Calculated properties

With r2SCAN + spin-orbit coupling, we obtain for RbNaPtF6 in P312 a valence split off energy of 0.69 eV, a valence spin splitting of 10 meV and a conduction spin splitting of 26 meV.

Calculations on Au<sub>2</sub>Ca<sub>2</sub>Mg in C2/m, #12 with r²SCAN yield a unscreened plasma energy of free electrons of 4.18 eV, a least unscreened plasma energy over polarisations of 3.97 eV, a lowest plasmon of 8.93 eV, a plasmonic quality −ε1/ε2 at 633 nm of 1.4, a sunlight absorbed by an opaque piece of 26 % and a daylight through a 10 nm film of 43 %.

Calculations on the 155Gd nuclear gamma resonance (NGR) spectrum of GdGeIr in Pnma, #62 with r²SCAN yield an isomer shift against a source in SmPd3 (Gd) of 0.40 mm/s, a quadrupole coupling (Gd) of -2.58 mm/s, a field gradient Vzz (Gd) of -5.86 ×10²¹ V/m² and a field gradient's asymmetry (Gd) of 0.94.

With r2SCAN+rVV10, we obtain for C18H14N2O4 in P-1 an electrons per atom (filled shells, N 2p) of 3.6 and a band centre from the valence band top (filled shells, N 2p) of -3.81 eV.

Calculations on La4AuSn8 in Pmm2 with r²SCAN yield a states at Fermi level with spin-orbit coupling of 0.33 per eV per atom.

Calculations on Au<sub>2</sub>BiSr<sub>5</sub> in I4/mcm, #140 with r²SCAN (remark: metallic, and in good metals electrons carry most of the heat) yield a bulk over shear modulus of 2.11, a longitudinal sound speed of 2.84 km/s, a transverse sound speed of 1.53 km/s, a mean sound speed of 1.71 km/s, a Debye temperature of 155 K and a minimum lattice thermal conductivity of 0.31 W/(m K).

With r²SCAN, we obtain for Ru2ZnGe in Fm-3m a nearest neighbours (Ru–Ge) of 2.59 Å and a nearest neighbours (Ru–Zn) of 2.59 Å.

With r2SCAN+rVV10, we obtain for the 119Sn nuclear gamma resonance (NGR) spectrum of As<sub>2</sub>S<sub>6</sub>Sn<sub>3</sub> in P-3, #147 a mean isomer shift against CaSnO3 or SnO2 of 3.93 mm/s.

Calculations on F<sub>2</sub>TlV in R-3m, #166 with r2SCAN+U+rVV10 yield a wavelength (dip in reflectance) of 700 nm and a reflectance (dip in reflectance) of 59 %.

Calculations on K2OsO2Cl4 in I4/mmm with r²SCAN yield a volume of 23.7 Å³ per atom. Measurements on K2OsO2Cl4 (I4/mmm) find a volume of 23.76 Å³/atom (diffraction).

Calculations on NiO<sub>4</sub>Te in Imma, #74 with r2SCAN+U+rVV10 shifted to the HSE06 gap yield a refractive index at long wavelengths of 1.91, an electronic permittivity of 3.63, a refractive index at 589 nm of 1.96, a birefringence at long wavelengths of 0.171, a birefringence at 589 nm of 0.194 and an onset of direct absorption at 1 per μm of 3.33 eV.

With r²SCAN, we obtain for Ca<sub>2</sub>In<sub>3</sub>Pt<sub>2</sub>Zn in Cm, #8 a resistivity times mean free path along worst axis of 24.9 ×10⁻¹⁶ Ω m².

With HSE06, we obtain for ScSnTe<sub>3</sub> in P2<sub>1</sub>/m, #11 a calculated band gap with spin-orbit coupling of 0.00 eV.

With r²SCAN, we obtain for LaIrPtSn2 in P4/nmm a density of 11.3 g/cm³.

With r²SCAN, we obtain for Ge<sub>2</sub>HLa<sub>2</sub>Sc<sub>2</sub> in I4/mmm, #139 a field gradient Vzz (La) of 3.56 ×10²¹ V/m², a field gradient's asymmetry (La) of 0.00, a quadrupole coupling size (La) of 17.7 MHz, a highest NQR line (La) of 3.80 MHz, a field gradient Vzz (Sc) of 1.40 ×10²¹ V/m² and a field gradient's asymmetry (Sc) of 0.05.

Calculations on ScIBr2 in C2/m with r2SCAN+rVV10 yield an energy above hull of 5 meV/atom, a cohesive energy of 3.93 eV/atom, a density of 4.17 g/cm³ and a formation energy with spin-orbit coupling of -1.768 eV/atom.